DFT results

PdCu2Si in I-4m2
functional: GGA-PBEsol
density of states within about 0.2 eV of the Fermi level: 0.405 states/eV per atom
energy relative to the I4/mmm structure: -0.67 meV/atom

Ag$_{2}$SiSe$_{3}$ in Cc, at 1.5 GPa
functional: r²SCAN
calculated smallest direct gap: 1.675 eV

AlSbSe in Cm
functional: rev-vdW-DF2
mean electron effective mass: 0.53 electron masses

CeNi3B2 in P6/mmm
functional: PET-OMat-S (machine-learned potential)
bulk modulus: 169 GPa

Hf$_{3}$Sn in Pm$\bar{3}$n
functional: SG4
formation energy: -0.31 eV per atom

Pb$_{2}$BiTaO$_{6}$ in C2/m
functional: GGA-PBEsol
transverse speed of sound in a polycrystal: 1.806 km/s
elastic Debye temperature: 246.9 K

CsRbCu2F6 in I422, at 4 GPa
functional: HSE
volume: 14.6 Å³ per atom

C$_{8}$H$_{9}$N$_{3}$O$_{2}$Se$_{2}$ in P$\bar{1}$
functional: r²SCAN+D3(BJ)
density: 2.195 g/cm³
mean distance to the nearest neighbour: 1.249 Å
lattice constant a: 7.389 Å
lattice constant b: 8.334 Å
lattice constant c: 8.478 Å
mean distance from the Se site to its first shell of neighbours: 1.796 Å

Fe$_{2}$CoGe in F$\bar{4}$3m
functional: TASK
density of states within about 0.2 eV of the Fermi level: 0.649 states/eV per atom
mean Fermi velocity: 4.019 10⁵ m/s
spin polarisation near the Fermi level: -49.92 %
largest spin moment on one atom: 2.895 μB

CrGaB2O6 in R-3, +0.75% uniaxial strain along [0001]
functional: GGA-PBEsol
mean transverse strain: -0.155 %

Ti$_{2}$PSb in P6$_{3}$/mmc
functional: LDA
density of states within about 0.2 eV of the Fermi level: 0.331 states/eV per atom

CrGa2TeO8 in Cmmm, +2.4% biaxial strain in (001), no Poisson relaxation
functional: TM
largest spin moment on one atom: 1.995 μB
energy relative to the unstrained cell: 15.23 meV/atom
mean in-plane stress, positive in tension: 9.579 GPa

LaYO$_{2}$Te in I4mm, -2.4% biaxial strain in the (001) plane
functional: HSE
calculated band gap: 2.24 eV

TiNi$_{2}$Ga in P4/mmm
functional: GGA-PBEsol
volume: 12.6 Å³ per atom
experiment: TiNi2Ga (Fm-3m): volume 12.71 Å³/atom (diffraction)

gadolinium orthovanadate in P4/nbm
functional: HSE12s
mean electron effective mass: 1.03 electron masses

BaNiBr$_{6}$ in R$\bar{3}$m
functional: GGA-PBEsol
density of states within about 0.2 eV of the Fermi level: 0.368 states/eV per atom